DFT results

HSE12+SOC gives intermetallic Ta3Nb4Mo (space group Im-3m) a computed bandgap of 0.0 eV.
DFT-HSE06 predicts that a (101) slab of intermetallic MoCr8 (roughly 8 Å in thickness, a {310} face of the cubic parent, outermost chromium substituted with vanadium) has a computed bandgap of 0.0 eV.
DFT-HSE06 predicts that the (100) surface plane of niobium titanium vanadium oxide Nb2TiVO8 (space group Imm2) (10.0 Å thick layer) (remark: doubtful: a label or description may not fit the structure that was computed) has a computed bandgap of 1.0 eV.
DFT-PBEsol gives the (110) surface plane of calcium zinc phosphide CaZnP (space group C2/m) (11.2 Å thick layer) a computed bandgap of 0.0 eV.
HSEsol predicts that the (100) surface plane of scandium cobalt antimonide ScCo4Sb2 (space group P4_2/mnm) (3.6 Å thick layer) has a computed bandgap of 0.0 eV.
rMS-RPBEl predicts that the (100) surface plane of calcium palladium silver silicide CaPdAgSi2 (space group I-4m2) (10.5 Å thick layer) has a computed bandgap of 0.0 eV.
BEEF-vdW gives the (111) surface plane of francium palladium bromide Fr2PdBr6 (space group Fm-3m) (12.4 Å thick layer) a computed bandgap of 1.1 eV.
DFT-r2SCAN predicts that the (110) surface of RbScO2 (space group I-42d) (4.2 Å film) has a computed bandgap of 3.0 eV.
QSGW predicts that the zinc tantalum nitride ZnTa2N4 (space group Fd-3m) has a computed bandgap of 1.1 eV.
DFT-PBEsol predicts that an intermetallic TaNbMo2(010) slab (space group Cmm2) (11.4 Å thick layer) has a computed bandgap of 0.0 eV.
DFT-HSE06 gives intermetallic V2FeGa (space group Ama2) a computed bandgap of 0.0 eV.
ωB97X gives CdAgCuGeTe4 (space group C2) a computed bandgap of 4.5 eV.
AM05 gives In6NP3As2 (space group Cm) a computed bandgap of 0.0 eV.
HSE03 gives an intermetallic FeCo4Ni7(001) slab (space group P-1) (18.0 Å thick layer) a computed bandgap of 0.0 eV.
DFT-HSE06 predicts that a V2Ta2CN3(11-20) slab (space group P3m1) (6.2 Å thick layer) has a computed bandgap of 0.0 eV.
HISS predicts that the rubidium thallium sulfide RbTlS (space group P3m1) has a computed bandgap of 2.4 eV.
HSE06+D3 predicts that a sheet of InGeTe3 (space group R-3) (1 layer) has a computed bandgap of 1.6 eV.
HISS gives a SnCd2SiP4(100) slab (space group I-4) (11.5 Å thick layer) a computed bandgap of 1.7 eV.
DFT-HSE06 predicts that a (010) slab of palladium telluride Pd3Te2 (thickness ≈ 11 Å, S substituted for the outermost Te) has a computed bandgap of 0.0 eV.
DFT-HSE06 gives a (001) film of Mn4Al3 (about 10 Å thick ({100} on the underlying cubic axes)) a computed bandgap of 0.0 eV.
DFT-r2SCAN gives a (10-10) slab of rubidium sodium rhodium bromide Rb2NaRhBr6 (around 13 Å in thickness, indices relative to the ordered structure's axes) a computed bandgap of 1.9 eV.
DFT-HSE06 predicts that the (11-20) surface plane of niobium vanadium carbide NbV2C2 (space group R-3m) (6.0 Å thick layer) has a computed bandgap of 0.0 eV.
DFT-HSE06 gives an intermetallic RhNi4(100) slab (space group I4/m) (8.4 Å thick layer) a computed bandgap of 0.0 eV.
DFT-PBEsol predicts that an orthorhombic MnGdO3(100) slab (11.1 Å thick layer) (remark: not the ground state) has a computed bandgap of 0.0 eV. As measured, MnGdO3 (Pnma) has an optical gap of 1.2 eV (roughly, taken as an indirect gap, at an unstated temperature, from a Tauc plot of absorption, on a sol-gel sample).
DFT-PBEsol gives intermetallic Mn4Ni5PdCu2 (space group I4mm) a computed bandgap of 0.0 eV.
rev-vdW-DF2 gives a CoLaGeN(100) slab (space group P4/nmm) (9.6 Å thick layer) a computed bandgap of 0.0 eV.
DFT-HSE06 predicts that intermetallic MgSc4Ag5 (space group P4/mmm) has a computed bandgap of 0.0 eV.
PBEsol+SOC gives Cs2KCr3Te6 (space group C2/m) (remark: doubtful: the gap is so narrow that the bands may be crossed or inverted) a computed bandgap of 0.1 eV.
DFT-PBEsol gives Ba2NH (space group P-3m1) a computed bandgap of 1.4 eV.
DFT-PBEsol gives intermetallic Fe5Co3PdNi (space group P4mm) a computed bandgap of 0.0 eV.
vdW-DF3-opt2 predicts that intermetallic Rh3CuGa4 (space group I4/mmm) has a computed bandgap of 0.0 eV.
MS2 predicts that the barium gallium tin antimonide BaGaSnSb3 (space group P2_1/m) has a computed bandgap of 0.0 eV.